Calculated properties

Calculations on the (100) facet of magnesium cadmium sulfide (MgCdS2) in Pna21 (t_film = 7.1 Å) with HSEsol yield a computed minimum direct energy gap of 3.357 eV.

With MACE-MPA-0 (machine-learned potential), we obtain for the (010) facet of lead cadmium sulfide (Pb5CdS6) in C2/m (t_film = 18.5 Å) a surface energy of 0.28 J/m².

With OFR2, we obtain for the (111) facet of PdZn3 intermetallic in Pm-3m (t_film = 6.6 Å) a surface energy of 1.05 J/m².

Calculations on Se substituting for O (next to 4 Mg and 2 Zn) in MgZnO2 in P2/m (1 in 16) with r2SCAN yield a unit-cell parameter a of 5.355 Å, a unit cell dimension b of 3.051 Å, a unit-cell edge length c of 10.14 Å, a mean dopant–neighbour distance over the 6 closest atoms of 2.380 Å and a volume change per atom of 7.624 %.

Calculations on a (100) film of MgAg2Cu (about 10 Å thick ({110} on the underlying tetragonal axes), with Au for the outermost Ag) with HSE06 yield an E_vac − EF of 4.14 eV.

With PBEsol, we obtain for a neutral missing phosphorus atom (VP) (site 3 of 4) in Al5P4Sb in Cm (50-atom host supercell, chemical potentials taken from the elemental phases) a formation energy of 3.92 eV.

With HSE06, we obtain for a neutral Ge vacancy (site 2 of 2) in MgRh4Ge6 in I-42m (33-atom cell) an average DOS within approximately ±0.4 eV of the Fermi level of 0.216 states/eV per atom.

Calculations on a neutral missing sulfur atom (VS) (site 2 of 4) in K2B2S7 in P-1 (44-atom host supercell, chemical potentials taken from the elemental phases) with LDA (remark: doubtful: it includes the strain energy of another functional's geometry) yield a formation energy of 1.16 eV.

With r2SCAN, we obtain for the (11-20) surface of MgPbSe2 in R3m (12.0 Å film) an IP of 4.95 eV.

Calculations on Re replacing Se (site 1 of 2) in epsilon-InSe (1/16 substitution) with HSE12 yield a computed widest gap in the density of states around EF of 0.873 eV, a computed highest occupied to lowest unoccupied eigenvalue gap of 0.873 eV, a cell spin magnetic moment of 3 μB and a maximum site-projected spin moment of 2.631 μB. Experiment gives undoped InSe (P-6m2) a band gap of 1.31 eV (4 K, near-band-edge photoluminescence peak).

With PBEsol+D3, we obtain for the (11-20) Rb4SSe surface in R-3m (t_film = 8.3 Å) a computed bandgap energy of 1.15 eV.

Calculations on NbCo2Al3 intermetallic in P4/mmm with SevenNet-l3i5 (machine-learned potential) yield an elastic stiffness constant C44 of 96.57 GPa, a ν_VRH of 0.345, a longitudinal sound velocity vl (polycrystalline) of 6.250 km s⁻¹, a polycrystalline shear wave velocity of 3.042 km s⁻¹ and a ΘD (elastic) of 431.4 K.

With vdW-DF3-opt2, we obtain for the (100) surface of Zr4Zn2S in C2/m (4.4 Å film) an average DOS within approximately ±0.2 eV of the Fermi level of 1.209 states/eV per atom.

With HSE06, we obtain for a sheet of AlGeTe3 in Cmc21 (1 layer) an average DOS within approximately ±0.2 eV of the Fermi level of 0.318 states/eV per atom.

With HSEsol, we obtain for the (100) facet of Mg3Ag3Zn2 intermetallic in Immm (t_film = 8.3 Å) (remark: doubtful) an average DOS within approximately ±0.2 eV of the Fermi level of 0.226 states/eV per atom.

Calculations on the (101) surface of BaScAs in P4/nmm (4.0 Å film) with r2SCAN+SOC yield an E_vac − EF of 3.10 eV.